Simulation summary

tetragonal CsK2OI in P4/mmm, no. 123 by r²SCAN => lowest q = 0 optical phonon frequency ν_opt (minus sign if imaginary) 28.02 cm-1
4H-silicon carbide by r²SCAN => lattice constant a 3.077 Å, c-axis lattice parameter 10.07 Å, volumetric mass density 3.225 g/cm3, mean nearest-neighbour (NN) spacing 1.884 Å, d_min(Si–any atom) 1.883 Å [measured: a = 3.08 Å (4H, may contain about 1 at% Al, X-ray diffraction), density = 3.2 g/cm³ (4H)]
Al2N in R-3m by rVV10 => lowest q = 0 optical phonon frequency ν_opt (minus sign if imaginary) 87.85 cm-1
L12 Pd3Pt in Pm-3m, no. 221, -3% biaxial strain parallel to (001) by PET-OMat-S (machine-learned potential) => energy difference ΔE with respect to the unstrained lattice 13.09 meV per atom, mean in-plane stress (negative in compression) -5.213 GPa
monoclinic Co3CaSr2Si6 in C2/m, no. 12 by PBEsol (remark: without LO-TO splitting) => maximum zone-center phonon frequency (no LO-TO splitting) 392 cm-1
Rb2KTeH in P4/mmm by r²SCAN => lattice constant a 5.566 Å, c-axis lattice parameter 5.449 Å, volumetric mass density 3.331 g/cm3, mean nearest-neighbour (NN) spacing 2.982 Å, shortest H–X distance (X in the first shell) 2.725 Å, distance from hydrogen to the furthest atom in its first coordination sphere 2.783 Å
Mg3Cd2 in C2/m by r²SCAN => average volume per atom 22.5 Å^3/atom
monoclinic AlGaIn2Sb4 in Pm, no. 6 by PBEsol (remark: without LO-TO splitting) => maximum zone-center phonon frequency (no LO-TO splitting) 303 cm-1
monoclinic Nb2SO3 in Pm, no. 6 by TM => density of states within about 0.4 eV of the Fermi energy 0.464 states/eV per atom
tetragonal Fe2Pt5Ni in I4/mmm, no. 139, -3.6% biaxial strain parallel to (001) by LDA => density of states within about 0.2 eV of the Fermi energy 1.228 states/eV per atom, spin polarization around the Fermi energy -56.97 %, max. atomic spin moment ms 2.964 μ_B
orthorhombic TiZrN2O in Fmm2, no. 42 by r²SCAN => highest Γ-point phonon frequency of the simulation cell 863.4 cm-1, mixing energy relative to Zr2N2O and Ti2N2O in the I4/mmm structure 29.55 meV per atom
Ba2Zn2Al in Immm by LDA => density of states within about 0.2 eV of the Fermi energy 0.712 states/eV per atom
MgCd2WO6 in R3, +4.5% shear strain between [0001] and [11-20] by GW (G0W0@HSE06) => computed band-gap energy 4.21 eV
rhombohedral ThSrBr6 in R-3, no. 148 by HSE06 => computed lowest direct bandgap 5.556 eV
tetragonal V2TiZrSi2 in P4mm, no. 99 by PBEsol => average volume per atom 15.1 Å^3/atom
tetragonal ScSbSe in P4/nmm, no. 129, +4.5% uniaxial deformation along [001], cell otherwise fixed by HSE06 (remark: without LO-TO splitting) => maximum zone-center phonon frequency (no LO-TO splitting) 250 cm-1
omega-phase titanium, -2.4% axial strain in the [1-100] direction by spline MEAM (force field) => energy difference ΔE with respect to the unstrained lattice 3.897 meV per atom, uniaxial stress σ (positive in tension) -3.107 GPa
tetragonal Ni2RhNb in P4/mmm, no. 123 by PBEsol => density of states within about 0.2 eV of the Fermi energy 0.495 states/eV per atom, average electron speed at the Fermi level 2.377 10⁵ m/s, Voigt–Reuss–Hill shear modulus 121.3 GPa, Young's modulus (Voigt–Reuss–Hill average) 313.0 GPa, stiffness matrix element C11 375.2 GPa, stiffness matrix element C12 204.2 GPa
cubic In2Ti6N in Fm-3m, no. 225 by PET-OMAD-S (machine-learned potential) => B0 126 GPa
tetragonal Sn2SSe in I4_1/amd, no. 141 by optB88-vdW => lowest q = 0 optical phonon frequency ν_opt (minus sign if imaginary) -72.89 cm-1
chalcopyrite cadmium germanium arsenide, +3% axial strain in the [110] direction by PBEsol => lowest q = 0 optical phonon frequency ν_opt (minus sign if imaginary) 41.90 cm-1
hexagonal vanadium disilicide, applied [11-20]–[1-100] shear of +2.25% by PBEsol => density of states within about 0.2 eV of the Fermi energy 0.586 states/eV per atom, energy difference ΔE with respect to the unstrained lattice 3.302 meV per atom, σ_shear 3.769 GPa
monoclinic AgBO2 (silver metaborate) in Cc, no. 9 by r²SCAN => directionally averaged hole effective mass (harmonic mean) 1.048 m_e
orthorhombic GaInW2O8 in Imm2, no. 44, at 6 GPa by MACE-MPA-0 (machine-learned potential) => lowest q = 0 optical phonon frequency ν_opt (minus sign if imaginary) 73.45 cm-1
tetragonal SrRuO3 (SRO) in I4/mcm, no. 140, -2% axial strain in the [001] direction by HSE06 => density of states within about 0.2 eV of the Fermi energy 0.188 states/eV per atom, spin polarization around the Fermi energy -100 %, max. atomic spin moment ms 1.242 μ_B, energy difference ΔE with respect to the unstrained lattice 4.040 meV per atom, uniaxial stress σ (positive in tension) -5.184 GPa [measured: SrRuO3 (Pnma): ordered moment = 1.4 μB (for Ru, at a low temperature, by neutron diffraction, on a powder)]
rhombohedral Sn2Pd3Ag2 in R3m, no. 160 by HSE06 => formation energy per atom -0.45 eV per atom
hexagonal YSH in P6_3/mmc, no. 194, -2% biaxial strain parallel to (11-20) by SCAN0 => average volume per atom 14.5 Å^3/atom
orthorhombic PtMo3Nb4 in Pmmm, no. 47, +3% biaxial strain parallel to (001) by PBEsol => density of states within about 0.2 eV of the Fermi energy 0.722 states/eV per atom, energy difference ΔE with respect to the unstrained lattice 28.25 meV per atom, mean in-plane stress (negative in compression) 8.873 GPa
monoclinic Pt2InSi2 in C2/m, no. 12 by HSE06 (remark: without LO-TO splitting) => maximum zone-center phonon frequency (no LO-TO splitting) 420 cm-1
Ba2ZnF6 in P-3m1, +0.75% uniaxial strain along [0001] by r²SCAN (remark: without LO-TO splitting) => maximum zone-center phonon frequency (no LO-TO splitting) 451 cm-1
TiHfTaGe6 in P2, at 1.5 GPa by HSE06 => computed band-gap energy 0.00 eV
9R-barium ruthenate, applied [1-100]–[11-20] shear of +1.8% by PET-OMat-S (machine-learned potential) => energy difference ΔE with respect to the unstrained lattice 0.634 meV per atom, σ_shear 0.816 GPa